Computed values

With PET-OMat-S (machine-learned potential), we obtain for trigonal Ta₂Nb₂CN₃ (space group P3m1) (+1% (0001) biaxial strain) a total energy per atom referenced to zero strain of 4.133 meV atom⁻¹ and a ⟨σ∥⟩ (tension positive) of 6.029 GPa.
With SevenNet-0 (machine-learned potential), we obtain for FeTe2 (space group P-3m1) (remark: not the ground state; doubtful: it includes the strain energy of another functional's geometry) a formation energy of -0.12 eV per atom. In experiments on FeTe2 (Pnnm), the formation enthalpy is -17.2 kcal/mol (298 K).
With PET-OMat-S (machine-learned potential), we obtain for Ba4HfZrTi2O12 (space group Amm2) (-1% biaxial strain in the (100) plane) a mean atomic volume of 14.1 Å³/atom.
With LAK, we obtain for GeSi5N8 (space group Pm) (+2% uniaxial strain along [010], other dimensions held) a calculated band-gap energy of 4.72 eV.
Calculations on hexagonal ZrSiC₂ (space group P6₃mc) with GGA-PBE yield a harmonic mean of the directional hole effective masses of 0.703 m0.
Calculations on Al4AsN3 (space group P-43m) with DFT-LDA (remark: without LO-TO splitting) yield a highest-frequency Γ mode without LO–TO splitting of 586 1/cm.
With PBE+D3(BJ), we obtain for orthorhombic In₂AlAs₂Sb (space group Imm2) a mean atomic volume of 28.6 Å³/atom.
Calculations on trigonal AlB₃N₄ (space group P3m1) (-2% (11-20) biaxial strain) with GW (G₀W₀@PBE) yield a calculated band-gap energy of 5.05 eV.
Calculations on trigonal ordered ZnS₀.₂₅Se₀.₅Te₀.₂₅ (space group P3m1) with Stillinger-Weber (force field) yield a Voigt–Reuss–Hill shear modulus of 34.45 GPa, a modulus of elasticity (Hill average) of 91.01 GPa, an elastic constant C11 of 150.9 GPa, an elastic constant C12 of 72.40 GPa, an elastic constant C13 of 52.34 GPa and an elastic constant C33 of 117.3 GPa.
With revPBE+D3, we obtain for w-BN (+2.4% (0001) biaxial strain) a mean atomic volume of 6.2 Å³/atom. Measurements on unstrained BN (F-43m) find a volume of 5.91 Å³/atom (diffraction).
With GGA-PBE, we obtain for rhombohedral Tl₃AsSe₃ (space group R3m) (-1% (10-10) biaxial strain) (remark: without LO-TO splitting) a highest-frequency Γ mode without LO–TO splitting of 231 1/cm.
Calculations on Fe2CoPt (space group Pmmm) with PET-OMat-S (machine-learned potential) yield a mean atomic volume of 12.7 Å³/atom.